First-principles data

With Boltzmann equation in r²SCAN, we obtain for Y3InN2 (P63/mmc, #194) (remark: without scattering by electrons; metallic, and in good metals electrons carry most of the heat; the lattice part leaves out scattering by electrons, so may be too high) an electronic thermal conductivity by Wiedemann Franz at 300 K (PBEsol) of 27.00 W/(m K), a ratio of the lattice thermal conductivity in r2SCAN at 300 K in the best direction to that in the worst of 1.85, a lattice thermal conductivity in r2SCAN at 300 K in the worst direction of 3.23 W/(m K) and a mean lattice thermal conductivity at 300 K by the Boltzmann equation in r2SCAN of 5.06 W/(m K). As measured, BaY2ZnO5 (Pnma) has a volume of 13.81 Å³/atom (diffraction). With r2SCAN, we obtain for BaY2ZnO5 (I4/mcm) a volume of 13.6 Å³/atom. With r2SCAN, we obtain for Y3AlN (Pm-3m, #221) a root-mean-square Fermi velocity of 4.64 10⁵ m/s, a plasma frequency along a of 3.21 eV, a plasma frequency along b of 3.21 eV and a plasma frequency along c of 3.21 eV. With r2SCAN, we obtain for AgZn2AlTe4 (I-42m, #121) a density of 5.44 g/cm³, an energy above competing phases of 5 meV/atom and a cohesive energy of 2.81 eV/atom. With r2SCAN, we obtain for the LaGeS3 (011) surface (P21/c, #14) a surface energy of 0.41 J/m2. Calculations on AlB2-type MgB2 (P6/mmm) with G0W0 from r²SCAN yield a lifetime of electrons at 2 eV by G0W0 of 6.8 fs, an inelastic mean free path of electrons at 2 eV by G0W0 of 9.1 nm, an inelastic mean free path of electrons at 5 eV by G0W0 of 2.6 nm, a lifetime of holes at 2 eV by G0W0 of 4.6 fs and an inelastic mean free path of holes at 2 eV by G0W0 of 3.9 nm. Calculations on MgAg3Al (P21/c) with r2SCAN yield a root-mean-square Fermi velocity of 8.84 10⁵ m/s, a plasma frequency along a of 5.59 eV, a plasma frequency along b of 5.95 eV and a plasma frequency along c of 5.73 eV. With r2SCAN, we obtain for BeAl2SiN4 (Pc, #7) (temperature: 300) a lattice thermal conductivity in its best direction at 300 K by the Boltzmann equation in r2SCAN of 127.38 W/(m K), a mean lattice thermal conductivity with one isotope of each element at 300 K by the Boltzmann equation in r2SCAN of 117.40 W/(m K), a share of the heat-carrying phonons' scattering that is by four-phonon collisions at 300 K by the Boltzmann equation in r2SCAN of 1.5 %, a free path beyond which half of the heat is carried at 300 K by the Boltzmann equation in r2SCAN of 244.1 nm, a lattice thermal conductivity along a at 300 K by the Boltzmann equation in r2SCAN of 124.45 W/(m K) and a lattice thermal conductivity along b at 300 K by the Boltzmann equation in r2SCAN of 102.35 W/(m K). Measurements on CuS2 (Pa-3) find a superconducting temperature of 1.5 K (by resistivity and heat capacity, on a single crystal). Calculations on pyrite CuS2 with isotropic Eliashberg theory in r²SCAN yield a superconducting temperature by isotropic Eliashberg theory of 1.5 K. Calculations on ordered AlSb0.5As0.5 (P-4m2, #115) with G0W0 with spin-orbit coupling yield a calculated band gap of 1.45 eV. With HSEsol, we obtain for SrCu2O2 (I41/amd, #141) a net moment of 0.00 μB/atom. With r²SCAN+rVV10, we obtain for the (111) surface of Ba3Bi5 (Fdd2) a surface energy of 0.55 J/m2. Calculations on the MgTe (211) surface (F-43m, #216) with r²SCAN+rVV10 yield a surface energy of 0.63 J/m2. Calculations on TiV2O4 (Cmmm, #65) with r²SCAN+U yield a shear modulus of 81 GPa and a Young's modulus of 200 GPa. Calculations on the Sn3Te2Se (10-13) surface (P-3m1, #164) with r²SCAN+rVV10 (remark: perhaps lowered by a distortion) yield a surface energy of 0.34 J/m2. With G0W0 from r²SCAN (with r²SCAN's spin-orbit coupling added), we obtain for Lu3TaO7 (C2221, #20) a calculated least direct gap by G0W0 with spin-orbit coupling of 5.63 eV and a calculated excess of the least direct gap over the band gap by G0W0 with spin-orbit coupling of 0.13 eV. With r2SCAN, we obtain for the Be2InSbN4 (230) surface (Pmn21, #31) a surface energy of 1.23 J/m2. With r²SCAN+rVV10, we obtain for Ca2Co4Ge3P (P4mm, #99) a bulk modulus of 107 GPa. Calculations on AgAlO2 (Pna21) with HSE06 yield a calculated least direct gap of 2.60 eV, a density of 5.39 g/cm³ and an energy above competing phases of 43 meV/atom. In experiments on BeAl2O4 (Pnma), the volume is 8.14 Å³/atom (diffraction). With r²SCAN+rVV10, we obtain for BeAl2O4 (Pnma) a volume of 8.1 Å³/atom. Calculations on chalcopyrite AgGaS2 (I-42d, #122) with r²SCANh yield a net moment of 0.00 μB/atom. Calculations on ZnMn2Te4 (Fd-3m, #227) with r2SCAN yield a width of the hyperbolic range of photon energy of 0.00 eV, a chroma C* of 1, a lightness L* of 59, a redness a* of -1, a yellowness b* of -1 and a least plasma energy over polarisations of 2.35 eV. Calculations on Y2GeS (I41/amd, #141) with r²SCAN, at 300 K with vibrations yield a volume at 300 K with vibrations by r2SCAN of 23.76 Å³ per atom. Calculations on Ni3CuBe2 (P4/mmm) with r²SCAN+rVV10 yield a density of 7.65 g/cm³, an energy above competing phases of 10 meV/atom, a cohesive energy of 4.73 eV/atom and a states at Fermi level of 0.32 per eV per atom.